First-principles data

Compound & Space group & Case & Functional & Remark & Result & measured \\
\hline
beta-GaSe & P63/mmc & - & rVV10 & - & calculated largest energy gap near the Fermi level 0.350 eV; calculated energy separation between the highest filled and lowest empty states 0.350 eV & band gap = 2.09 eV (hexagonal) \\
W₄TaGe₂Si₈ & I4/mmm, #139 & - & SG4 & - & DOS within ~0.4 eV of EF 0.192 states/eV per atom & - \\
zirconium disulphide (ZrS₂) & Fd-3m, #227 & (001)-oriented surface, 7.7 Å film & HISS & doubtful: it includes the strain energy of another functional's geometry & surface energy 0.58 J/m2 & - \\
DyCu4In & F-43m & Zn substituting for In, 1 in 4 & PBEsol & - & cell length a 7.095 angstrom; average distance from the impurity site to the 16 nearest atoms 2.943 angstrom; change in cell volume per atom -1.419 % & - \\
B3 beryllium monosulfide & - & Br_S center, 3.7% Br & r2SCAN & doubtful & total spin magnetic moment of the cell 0.094 μB; max. atomic spin moment ms 0.002 μB & - \\
Ge₂Si₅C₅Sn₂ & R3m, #160 & Cuᵢ⁰ center, 42-atom cell, from the pure elements & PBEsol & - & E_f 1.00 eV & - \\
Al₃Ir₂Mn (110) surface & P4/mmm, #123 & 8.3 Å film & r2SCAN & - & DOS within ~0.2 eV of EF 0.452 states/eV per atom; electron spin polarization in an energy window around EF -17.04 %; max. atomic spin moment ms 4.147 μB & - \\
strontium tin oxide (SrSnO₃) & Imma, #74 & K_Sr center, 1 in 6 & HSE06 & doubtful: it includes the strain energy of another functional's geometry & substitution energy 5.74 eV & - \\
OsK₂CsO₄ (100) surface & I-4m2, #119 & 9.6 Å film & r2SCAN & - & max. atomic spin moment ms 0.576 μB & - \\
γ′-trinickel aluminide & - & Sb_Al center, 1 in 8 & optB88-vdW & doubtful & total spin magnetic moment of the cell 4.088 μB & - \\
NbTi₂Sb & P4/mmm, #123 & - & r²SCAN+SOC & - & calculated energy band gap 0.00 eV & - \\
BiPtRaO₆ & P312, #149 & V_O⁰ center, 27-atom cell & PBEsol & doubtful: the cell isn't fully relaxed & DOS within ~0.4 eV of EF 0.508 states/eV per atom & - \\
MoAg₂Br₆ & R-3, #148 & isolated sheet, 1 layer & r²SCAN+rVV10 & - & net magnetization 0.22 μB/atom & - \\
Zn₂AuTi (110) surface & F-43m, #216 & 11.0 Å film & PBEsol & - & DOS within ~0.2 eV of EF 0.489 states/eV per atom & - \\
CeOBiS₂ & P4/nmm, #129 & - & PBEsol & - & cell length a 3.957 angstrom; c lattice constant 13.38 angstrom; ρ_calc 6.803 g/cm3; average nearest-neighbor distance 2.532 angstrom; shortest interatomic distance 2.331 angstrom & a = 4.019, c = 13.573 Å (single crystal, 293 K, single-crystal X-ray diffraction) \\
nickel trialuminide (NiAl₃) & Pmmm, #47 & Co_Ni center, 1 in 8 & r2SCAN & - & DOS within ~0.4 eV of EF 0.406 states/eV per atom & - \\